## trigonal LaScY2O6 (lanthanum scandium yttrium oxide) in P3m1, trigonal
SevenNet-l3i5 (machine-learned potential) results
remark: without LO-TO splitting
highest optical phonon frequency at Γ: 573 1/cm

## famatinite-type Ga0.75Al0.25As, +1.5% (100) biaxial strain, out-of-plane dimension fixed
r2SCAN results
remark: without LO-TO splitting
highest optical phonon frequency at Γ: 349 1/cm

## KLaTi2O6 in Fm-3m
PBEsol results
remark: without LO-TO splitting
highest optical phonon frequency at Γ: 836 1/cm

## trigonal MgGeN2 in P3m1, trigonal
vdW-DF-C09 results
remark: without LO-TO splitting
highest optical phonon frequency at Γ: 786 1/cm

## trigonal ordered Mg0.25Zn0.75O in P3m1, trigonal, biaxially strained by -2% in the (0001) plane
PBEsol results
remark: without LO-TO splitting
highest optical phonon frequency at Γ: 609 1/cm

## WS3 in Pm-3m, +4.5% biaxial strain in the (001) plane
r2SCAN results
remark: without LO-TO splitting
highest optical phonon frequency at Γ: 361 1/cm

## cubic Ba2TiSnO6 (barium titanium tin oxide) in Fm-3m, cubic, at p = 2 GPa
rigid-ion Morse (force field) results
remark: without LO-TO splitting
highest optical phonon frequency at Γ: 814 1/cm

## SiGeO4 in Cmmm
PBEsol results
remark: without LO-TO splitting
highest optical phonon frequency at Γ: 871 1/cm

## cubic Ag-Zn compound AgZn in Pm-3m, cubic, same cell size and shape as MnZn
r2SCAN results
remark: without LO-TO splitting
highest optical phonon frequency at Γ: 188 1/cm

## AuInSe2 in P3m1
MACE-MPA-0 (machine-learned potential) results
remark: without LO-TO splitting
highest optical phonon frequency at Γ: 183 1/cm

## hexagonal Hf-In-Ga compound Hf3In2Ga3 in P-6m2, hexagonal
PET-OMat-S (machine-learned potential) results
remark: without LO-TO splitting
highest optical phonon frequency at Γ: 194 1/cm

## trigonal ordered MoSe1.5Te0.5 in P3m1, trigonal, -3% (0001) biaxial strain, out-of-plane dimension fixed
PBE+D3(BJ) results
remark: without LO-TO splitting
highest optical phonon frequency at Γ: 352 1/cm

## tetragonal ordered Ga0.5Al0.5P in P-4m2, tetragonal, +0.8% [100] uniaxial strain
PBE results
remark: without LO-TO splitting
highest optical phonon frequency at Γ: 423 1/cm

## rhombohedral ordered Cd0.5Hg0.5Se in R3m, rhombohedral
Stillinger-Weber (force field) results
remark: without LO-TO splitting
highest optical phonon frequency at Γ: 249 1/cm

## MgCd2PAs in P3m1, +1.2% uniaxial strain along [11-20]
MACE-MPA-0 (machine-learned potential) results
remark: without LO-TO splitting
highest optical phonon frequency at Γ: 202 1/cm

## orthorhombic MgHf2O5 (magnesium hafnium oxide) in Cmcm, orthorhombic
MACE-MPA-0 (machine-learned potential) results
remark: without LO-TO splitting
highest optical phonon frequency at Γ: 682 1/cm

## hexagonal RuNiGe (ruthenium nickel germanide) in P63/mmc, hexagonal
PET-OMat-S (machine-learned potential) results
remark: without LO-TO splitting
highest optical phonon frequency at Γ: 265 1/cm

## trigonal ordered Ge0.25Si0.75C in P3m1, trigonal, biaxially strained by -1% in the (0001) plane
PBEsol results
remark: without LO-TO splitting
highest optical phonon frequency at Γ: 908 1/cm

## rhombohedral In2Sb2SeTe5 in R3m, rhombohedral
SevenNet-0+D3(BJ) (machine-learned potential) results
remark: without LO-TO splitting
highest optical phonon frequency at Γ: 174 1/cm

## tetragonal Hf5SiN8 in I-4, tetragonal
PET-OMat-S (machine-learned potential) results
remark: without LO-TO splitting
highest optical phonon frequency at Γ: 797 1/cm

## W3Ta4 in R3m
EAM (force field) results
remark: doubtful: it relaxed to a cell whose proportions differ from the given one's by over 8%; without LO-TO splitting
highest optical phonon frequency at Γ: 154 1/cm

## hexagonal CrN (chromium nitride) in P-6m2, hexagonal
SevenNet-l3i5 (machine-learned potential) results
remark: without LO-TO splitting
highest optical phonon frequency at Γ: 374 1/cm
observed: CrN (Fm-3m): highest zone-centre phonon 403 cm⁻¹ (film, 300 K, far-infrared ellipsometry)

## Ca6TiO8 in Fm-3m
PBEsol results
remark: without LO-TO splitting
highest optical phonon frequency at Γ: 575 1/cm

## zincblende GaAs, strained +6.75% in shear between [110] and [001]
PBE results
remark: without LO-TO splitting
highest optical phonon frequency at Γ: 261 1/cm
observed: unstrained GaAs (F-43m): highest zone-centre phonon 267.5 cm⁻¹ (zone-centre TO phonon)